Calculated properties

ZrMo₂O₈ in C2/m, No. 12 was studied in HLE16, where its calculated widest gap near the Fermi level equals 2.874 eV and its calculated gap between filled and empty levels equals 2.874 eV.
Within r²SCAN-L, the point defect As_O (site 1 of 2) in ramsdellite TiO₂ in Pnma, No. 62 (1 in 16) is found to have a calculated widest gap near the Fermi level of 0.525 eV and a calculated gap between filled and empty levels of 0.000 eV. As measured, undoped TiO2 (phase not stated) has a band gap of 3.2 eV.
The point defect Ag_Cu in La₃CuGeS₇ in P6₃, No. 173 (1 in 4) was studied in PBEsol0, where its calculated widest gap near the Fermi level equals 3.323 eV and its calculated gap between filled and empty levels equals 3.323 eV. When undoped La3CuGeS7 (hexagonal, P63) is measured, the band gap is 2.57 eV (approximate value).
Within optB86b-vdW, the point defect Pd_Al in WAlO₄ in C2/m, No. 12 (1 in 8) is found to have a calculated widest gap near the Fermi level of 0.486 eV and a calculated gap between filled and empty levels of 0.000 eV.
Within HSE06+D3(BJ), the point defect P_S (site 2 of 4) in Bi₅SbS₄Te₅ in P3m1, No. 156 (8.33% P) is found to have a calculated widest gap near the Fermi level of 0.567 eV and a calculated gap between filled and empty levels of 0.000 eV.
Within HSE06, the point defect Ge_Si in stannite Cu₂HgSiTe₄ (1 in 5) is found to have a calculated widest gap near the Fermi level of 0.844 eV and a calculated gap between filled and empty levels of 0.844 eV.
Within DD-r²SCANH, ordered Cs₀.₅Rb₀.₅NaS in P4mm, No. 99 is found to have a calculated widest gap near the Fermi level of 4.626 eV and a calculated gap between filled and empty levels of 4.626 eV.
The point defect Cl_I in Cs₂ThI₆ in P-3m1, No. 164 (1 in 18) was studied in HSE06, where its calculated widest gap near the Fermi level equals 4.127 eV and its calculated gap between filled and empty levels equals 4.127 eV.
Within HSE06, the point defect Fe_Ga (site 1 of 2) in ordered In₀.₂₅Ga₀.₅Al₀.₂₅As in Pmm2, No. 25 (1 in 8) is found to have a calculated widest gap near the Fermi level of 0.724 eV, a calculated gap between filled and empty levels of 0.724 eV, a net spin moment of the cell of 5 μB and a largest spin moment on one atom of 3.754 μB.
The point defect V_B⁰ in KZn₂BO₃Br₂ in R32, No. 155 (36-atom cell) was studied in DD-r²SCANH (remark: doubtful), where its calculated widest gap near the Fermi level equals 2.697 eV. Experiment gives undoped KZn2BO3Br2 (R32) an optical gap of 5.93 eV (UV absorption).
The point defect As_Sb⁰ in Ga₆AlAs₅Sb₂ in I-4m2, No. 119 (28-atom cell) was studied in HSE06, where its calculated widest gap near the Fermi level equals 1.046 eV and its calculated gap between filled and empty levels equals 1.046 eV.
Within r²SCAN50, chalcopyrite CuAlSe₂ in I-42d, No. 122 is found to have a calculated widest gap near the Fermi level of 5.211 eV and a calculated gap between filled and empty levels of 5.211 eV. Experiment gives it a band gap of 2.7 eV.
ordered In₀.₇₅Ga₀.₂₅P in R3m, No. 160 was studied in N12, where its calculated widest gap near the Fermi level equals 0.693 eV and its calculated gap between filled and empty levels equals 0.693 eV. Experiment gives In0.75Ga0.25P (P63mc) a band gap of 1.6 eV (nanostructure, 10 K, photoluminescence assigned to band-to-band emission).
The point defect v_Ag⁰ in BeAgVO₄ in I-4, No. 82 (35-atom cell) was studied in DSH (remark: doubtful: the k-mesh, or the interpolation on it, may be too coarse), where its calculated widest gap near the Fermi level equals 4.210 eV and its calculated gap between filled and empty levels equals 0.519 eV.
Within r²SCAN0, Ga substituting for Sn (site 2 of 2) in MgGeSn2O6 in R3 (1 in 8) (remark: doubtful) is found to have a calculated widest gap near the Fermi level of 2.356 eV.
The point defect Be_Ga (6-fold site) in Ga₂GeO₅ in Pnnm, No. 58 (1 in 8) was studied in HSE06 (remark: doubtful), where its calculated widest gap near the Fermi level equals 2.876 eV.
The point defect P_Ga⁰ (site 3 of 8) in ordered GaP₀.₆₂₅As₀.₃₇₅ in P3m1, No. 156 (48-atom cell) was studied in HSE06 (remark: doubtful), where its calculated widest gap near the Fermi level equals 0.559 eV.
triclinic BiTaO₄ was studied in HSE06, where its calculated widest gap near the Fermi level equals 4.252 eV and its calculated gap between filled and empty levels equals 4.252 eV. In the lab, BiTaO4 (P-1) shows a band gap of 2.77 eV (powder, UV-visible diffuse reflectance).
The point defect C_O (site 1 of 4) in grossite CaAl₄O₇ (1 in 28) was studied in r²SCAN, where its calculated widest gap near the Fermi level equals 1.816 eV and its calculated gap between filled and empty levels equals 1.816 eV.
Within LAK, the point defect Br_I (site 3 of 3) in GaI₂ in Cm, No. 8 (1 in 16) is found to have a calculated widest gap near the Fermi level of 2.720 eV and a calculated gap between filled and empty levels of 2.720 eV.
Within r²SCANh, InGa5P4As2 in Cm is found to have a calculated widest gap near the Fermi level of 1.796 eV and a calculated gap between filled and empty levels of 1.796 eV.
ordered K₀.₅Na₀.₅SnCl₃ in R3, No. 146 was studied in HSE06, where its calculated widest gap near the Fermi level equals 3.380 eV and its calculated gap between filled and empty levels equals 3.380 eV.
CdSn₃Zn₂O₆ in Pm, No. 6 was studied in HSE06+D3, where its calculated widest gap near the Fermi level equals 0.996 eV and its calculated gap between filled and empty levels equals 0.996 eV.
ordered Cd₀.₁₂₅Zn₀.₈₇₅S in Pm, No. 6 was studied in r²SCAN+SOC, where its calculated widest gap near the Fermi level equals 2.459 eV and its calculated gap between filled and empty levels equals 2.459 eV.
The point defect Ga_In in K₃InP₂ in Ibam, No. 72 (12.5% Ga) was studied in HSE06, where its calculated widest gap near the Fermi level equals 1.489 eV and its calculated gap between filled and empty levels equals 1.489 eV.
Within HSE12, Zn substituting for Ga (next to 1 In, 2 S and 1 Se) in a sheet of In3Ga3SSe5 (1 in 9) is found to have a calculated widest gap near the Fermi level of 1.464 eV, a calculated gap between filled and empty levels of 1.093 eV, a net spin moment of the cell of 1 μB and a largest spin moment on one atom of 0.211 μB.
Within r²SCAN, a neutral Rb interstitial in Rb2Mn3Se4 in Ibam (36-atom cell) (remark: not the ground state) is found to have a calculated widest gap near the Fermi level of 0.922 eV and a calculated gap between filled and empty levels of 0.187 eV.
The point defect Sr_Sc in thortveitite (Sc₂Si₂O₇) in C2/m, No. 12 (1 in 6) was studied in PBEsol, where its calculated widest gap near the Fermi level equals 4.536 eV and its calculated gap between filled and empty levels equals 0.000 eV.
The point defect I_Te (next to 3 As) in Sn₂As₂Te₅ in P-3m1, No. 164 (1 in 20) was studied in r²SCAN, where its calculated widest gap near the Fermi level equals 0.247 eV and its calculated gap between filled and empty levels equals 0.000 eV.
Within r²SCAN+rVV10, Co substituting for Cd in CdIn2O4 in I41/amd (1 in 4) is found to have a calculated widest gap near the Fermi level of 0.907 eV and a calculated gap between filled and empty levels of 0.027 eV.
C substituting for Ge (site 1 of 2) in Ge3Si13 in P1 (1 in 6) was studied in GAM, where its calculated widest gap near the Fermi level equals 0.822 eV and its calculated gap between filled and empty levels equals 0.822 eV.
The point defect Al_Sn (next to 3 S and 3 Te) in ordered Pb₂SnS₁.₅Te₁.₅ in P3m1, No. 156 (1 in 6) was studied in AM05, where its calculated widest gap near the Fermi level equals 0.432 eV and its calculated gap between filled and empty levels equals 0.000 eV.